Calculated properties

Hf2AlTiC4 (No. 47), Va_{Hf}^{0} center, 32-atom cell by PBE → density of states within about 0.4 eV of the Fermi level 0.341 states/eV per atom
Ni2TlSe2 (I4/mmm), Br substituting for Se, 1 in 10 by PBE → density of states within about 0.4 eV of the Fermi level 0.720 states/eV per atom
Hf6NiSb2 (No. 157), Va_{Hf}^{0} center (14-fold site), 27-atom cell by PBE → density of states within about 0.4 eV of the Fermi level 0.736 states/eV per atom
Ni3CuAl4 (No. 65) by PBEsol → density of states within about 0.4 eV of the Fermi level 0.314 states/eV per atom
TaRe (No. 65), Hf_{Ta} center, 1 in 16 by r²SCAN → density of states within about 0.4 eV of the Fermi level 0.461 states/eV per atom
Bi2Pd (No. 139), Sb_{Bi} center, under -1.2% of biaxial strain in the (001) plane, 1 in 18 by rev-vdW-DF2 → density of states within about 0.4 eV of the Fermi level 0.391 states/eV per atom
Ag9Ga2Sn (No. 164) by MS2 → density of states within about 0.4 eV of the Fermi level 0.313 states/eV per atom
Ga3PAsSb (No. 156), Bi_{Sb} center, 1 in 4 by PBEsol → density of states within about 0.4 eV of the Fermi level 0.069 states/eV per atom
LaHg2 (No. 191), Va_{La}^{0} center, under -1% of biaxial strain in the (0001) plane, 36-atom cell by PBEsol → density of states within about 0.4 eV of the Fermi level 0.706 states/eV per atom
ordered Ni3Ge0.5Si0.5 (No. 123), Al_{Ni} center (next to 8 Ni and 4 Si), 4.17% Al by PBE → density of states within about 0.4 eV of the Fermi level 0.511 states/eV per atom
Zr2CN (No. 166) by PBEsol → density of states within about 0.4 eV of the Fermi level 0.256 states/eV per atom
Pt3TeSSe4 (No. 8) by vdW-DF-C09 → density of states within about 0.4 eV of the Fermi level 0.281 states/eV per atom
fluorite-type NiSi2, As_{Si} center, 1 in 16 by SCAN → density of states within about 0.4 eV of the Fermi level 0.270 states/eV per atom
TiV3O8 (Cm), neutral Ti-on-V antisite (6-fold site), 36-atom cell by PBE → density of states within about 0.4 eV of the Fermi level 0.371 states/eV per atom, spin polarisation near the Fermi level 87.19 %, net spin moment of the cell 8 μB, largest spin moment on one atom 0.984 μB
Ni3Cu3Sn2 (No. 6) by PBEsol → density of states within about 0.4 eV of the Fermi level 0.520 states/eV per atom
HfTiSi4 (F222), Zr substituting for Hf, 1 in 6 by PBE → density of states within about 0.4 eV of the Fermi level 0.353 states/eV per atom
Co3PdGeSi3 (No. 146), Zn_{Ge} center, 1 in 4 by AM05 → density of states within about 0.4 eV of the Fermi level 0.329 states/eV per atom
Hf4CN3 (No. 221), Ta_{Hf} center (next to 2 C and 4 N), 1 in 16 by PBE → density of states within about 0.4 eV of the Fermi level 0.286 states/eV per atom
Nb3B2 (No. 127) by PBEsol → density of states within about 0.4 eV of the Fermi level 0.322 states/eV per atom
Mn3Co2IrGe6 (No. 65) by LDA → density of states within about 0.4 eV of the Fermi level 0.678 states/eV per atom, spin polarisation near the Fermi level 9.24 %, largest spin moment on one atom 1.766 μB
Hf2Nb3WN6 (No. 156), vanadium incorporated on the W sublattice, 1 in 4 by r²SCAN (remark: doubtful: the average over energy may be far from the value at the Fermi level itself, and can even change the other way) → density of states within about 0.4 eV of the Fermi level 0.317 states/eV per atom
Hf2CSn MAX phase by vdW-DF-cx → density of states within about 0.4 eV of the Fermi level 0.354 states/eV per atom
Si4GeC3 (No. 6) by LDA → density of states within about 0.4 eV of the Fermi level 0.135 states/eV per atom
Sn2GeSi (P3m1), neutral Si-on-Ge antisite, 36-atom cell by LDA → density of states within about 0.4 eV of the Fermi level 0.258 states/eV per atom
YAuSn (P63mc), Cd substituting for Au, 25% Cd by r²SCAN → density of states within about 0.4 eV of the Fermi level 0.301 states/eV per atom
BaPtP (P213), neutral C interstitial, 24-atom cell by PBE → density of states within about 0.4 eV of the Fermi level 0.399 states/eV per atom
HfZr2N3 (No. 139), H_{N} center (next to 1 Hf and 5 Zr), 1 in 15 by PBE → density of states within about 0.4 eV of the Fermi level 0.332 states/eV per atom
HfZrGe2S2 (No. 99), Br_{S} center (next to 4 Hf and 1 Zr), 1 in 8 by revPBE → density of states within about 0.4 eV of the Fermi level 0.244 states/eV per atom
ZnCuAl4O8 (No. 216) by PBEsol (remark: doubtful) → density of states within about 0.4 eV of the Fermi level 0.237 states/eV per atom, spin polarisation near the Fermi level -80.58 %
YTiSi (No. 129), Al_{Si} center, 25% Al by PBE → density of states within about 0.4 eV of the Fermi level 1.153 states/eV per atom
rock-salt HfC by WC → density of states within about 0.4 eV of the Fermi level 0.145 states/eV per atom, shear modulus (Hill average) 192.2 GPa, Young's modulus (Hill average) 460.8 GPa, elastic constant C11 541.7 GPa, elastic constant C12 111.8 GPa, elastic constant C44 178.3 GPa; vs measured: shear modulus = 193 GPa (300 K), Young's modulus = 421 GPa (298 K), C11 = 500 GPa (B1 NaCl, 298 K), C12 = 114 GPa (B1 NaCl, 298 K), C44 = 180 GPa
CdB4Sn (Pmmm), As substituting for Sn, 12.5% As by r²SCAN → density of states within about 0.4 eV of the Fermi level 0.257 states/eV per atom